With r²SCAN, we obtain for monoclinic NiInTiSe3 (P2_1/m, No. 11) a bulk modulus of 37 GPa.

Calculations on trigonal Ti2Co3Ga (P-3m1, No. 164) with r²SCAN yield a bulk modulus of 178 GPa.

With r²SCAN+rVV10, we obtain for anti-Th3P4-type La4Sb3 a bulk modulus of 60 GPa.

Calculations on rhombohedral NiCr2TiO6 (R3, No. 146) with r²SCAN+U yield a bulk modulus of 221 GPa.

Calculations on Mg3Cu2Al (Fd-3m) with r²SCAN yield a bulk modulus of 73 GPa.

With r²SCAN+U, we obtain for triclinic SrCaCr(PO4)2 (P-1, No. 2) a bulk modulus of 77 GPa.

With r²SCAN, we obtain for Cu3(CO3)2(OH)2 (P21/c) a bulk modulus of 50 GPa.

Calculations on C11H12ClNO4 (P-1) with r²SCAN+rVV10 yield a bulk modulus of 18 GPa.

With r²SCAN+rVV10, we obtain for Ca2Sb2S5 (P21/c) a bulk modulus of 38 GPa.

When GaV4S8 (F-43m) is measured, the bulk modulus is 116.3 GPa (single crystal, 295 K, single-crystal synchrotron X-ray diffraction in a diamond anvil cell). With r²SCAN, we obtain for GaV4S8 (F-43m) a bulk modulus of 81 GPa.

Calculations on tetragonal Co5InGa4 (P4/mmm, No. 123) with r²SCAN yield a bulk modulus of 158 GPa.

Calculations on cubic Er4Sb3 (I-43d, No. 220) with r²SCAN+rVV10 yield a bulk modulus of 77 GPa.